{"compound": "Na₂La₂Th₅", "space_group": "No. 164", "method": "r²SCAN+rVV10", "volume [Å³/atom]": 33.1}
{"compound": "Al2Ge2O7", "space_group": "P21/c", "method": "DFT (r2SCAN)", "volume [Å³/atom]": 11.4, "expt.": "Al2Ge2O7 (C2/c): volume = 11.39 Å³/atom (diffraction)"}
{"compound": "CrNb2SiO10", "space_group": "P-4", "method": "r²SCAN+rVV10", "volume [Å³/atom]": 12.3}
{"compound": "Sr₃Hf₄N₇", "space_group": "No. 11", "method": "DFT (r2SCAN)", "volume [Å³/atom]": 13.9}